Computed values

Crystal & Symmetry & Case & Functional & Remark & Result & expt. \\
\hline
Nb$_{2}$ScYGe$_{2}$ & No. 99 & - & WC & - & mean density of states in a window of roughly ±0.4 eV centred on E$_{F}$ 0.811 states/eV per atom & - \\
FePO4 & P-1 & neutral O vacancy (site 3 of 4), 36-atom cell & DFT-HSE06 & - & theoretical largest energy gap near the Fermi level 2.547 eV; theoretical gap between the highest occupied and lowest unoccupied levels 2.547 eV; total spin magnetic moment of the cell 0.000 μ_B; largest local magnetic moment (spin contribution) 4.102 μ_B & - \\
InTe & C2/m & Sn substituting for In (site 2 of 3), 1 in 18 & rVV10 & doubtful & ΔE$_{sub}$ 0.48 eV & - \\
Ag$_{3}$Cu$_{2}$ & No. 12 & - & DFT-PBEsol & - & average volume per atom 14.6 Å3/atom & - \\
Cd$_{2}$GeSe$_{4}$ & No. 121 & (101) surface plane, 15.7 Å film & DFT-HSE06 & - & theoretical smallest valence-to-conduction band gap at the same k-point 2.526 eV & - \\
spinel zinc gallate & - & substitutional rhodium impurity at the zinc site (RhZn), 1 in 4 & r2SCAN+rVV10 & - & ΔE$_{sub}$ 4.20 eV & - \\
TiMo2SiC4 & P3m1 & neutral C vacancy (next to 1 Mo and 3 Ti), 32-atom cell & DFT-PBEsol & doubtful: the cell, or its vacuum, may be too small for this result & mean density of states in a window of roughly ±0.4 eV centred on E$_{F}$ 0.317 states/eV per atom & - \\
Zr2WMoC4 & P2/m & neutral C vacancy (next to 1 Mo, 2 W and 3 Zr), 32-atom cell, from the pure elements & DFT-HSE06 & doubtful: it includes the strain energy of another functional's geometry & energy of formation 0.03 eV & - \\
rocksalt tantalum carbide & - & substitutional calcium impurity at the tantalum site (CaTa), 1 in 27 & DFT-r2SCAN & - & cell length a 4.475 Å; average distance from the dopant site to its 6 nearest neighbors 2.327 Å; volume change per atom 0.844 % & - \\
bismuth(III) sulfide & No. 167 & - & DFT-HSE06 & - & average volume per atom 27.9 Å3/atom & Bi2S3 (Pnma): volume = 24.91 Å³/atom (diffraction) \\
Au$_{5}$SiSb & No. 123 & neutral interstitial antimony (Sb$_{i}$), 28-atom cell, from the pure elements & WC & doubtful: it includes the strain energy of another functional's geometry & energy of formation 1.84 eV & - \\
GaIn$_{7}$P$_{7}$As & No. 6 & neutral vacant indium site (VIn) (site 5 of 7), 32-atom cell & DFT-r2SCAN & doubtful: the moment doesn't fit the electron count, so bands are partly filled on this k-mesh & total spin magnetic moment of the cell 1.339 μ_B; largest local magnetic moment (spin contribution) 0.316 μ_B & - \\
Cu$_{2}$LiNa$_{3}$As$_{2}$ & No. 6 & - & DFT-PBEsol & - & formation energy from the elements -0.35 eV atom⁻¹ & - \\
NbZr$_{3}$HfN$_{5}$ & No. 8 & substitutional carbon impurity at the nitrogen site (CN) (site 5 of 5), 1 in 15 & OFR2 & - & mean density of states in a window of roughly ±0.4 eV centred on E$_{F}$ 0.335 states/eV per atom & - \\
3R-CuLaO$_{2}$ & - & substitutional europium impurity at the lanthanum site (EuLa), 12.5% Eu & DFT-PBEsol & - & total spin magnetic moment of the cell 6 μ_B; largest local magnetic moment (spin contribution) 6.178 μ_B & - \\
LuClBr$_{2}$ & No. 12 & - & rev-vdW-DF2 & - & theoretical bandgap 3.86 eV & - \\
Sc$_{4}$SbS$_{2}$ & No. 63 & - & DFT-PBEsol & - & Θ$_{D}$ (elastic) 396.2 K & - \\
Pd$_{3}$V & No. 194 & (0001) surface plane, 4.4 Å film & DFT-PBEsol & - & mean density of states in a window of roughly ±0.2 eV centred on E$_{F}$ 1.065 states/eV per atom; largest local magnetic moment (spin contribution) 0.000 μ_B & - \\
beryllium oxide & No. 176 & (0001) surface plane, 6.9 Å film & DFT-HSE06 & - & ionisation energy 8.59 eV & - \\
Ti3WRu4 & R-3m & neutral Ru-on-Ti antisite (site 2 of 2), 32-atom cell & DFT-r2SCAN & - & mean density of states in a window of roughly ±0.4 eV centred on E$_{F}$ 0.615 states/eV per atom & - \\
AlGa$_{2}$As$_{2}$Sb & No. 44 & - & DFT-PBEsol & - & Voigt–Reuss–Hill shear modulus 37.04 GPa; E$_{VRH}$ 92.90 GPa; Poisson's ratio (Hill) 0.254; longitudinal sound speed in the polycrystalline material 4.779 km/s; speed of sound (shear waves, polycrystal) 2.744 km/s; Θ$_{D}$ (elastic) 311.8 K & - \\
Ga$_{3}$InN$_{2}$Sb$_{2}$ & No. 160 & - & DFT-r2SCAN & - & theoretical bandgap 0.00 eV & - \\
BiSnAg & No. 107 & - & DFT-HSE06 & doubtful & mean carrier speed at the Fermi energy 10.36 10⁵ m/s & - \\
SrCF & No. 12 & - & PBEsol+D3(BJ) & doubtful: it includes the strain energy of another functional's geometry & formation energy from the elements -1.95 eV atom⁻¹ & - \\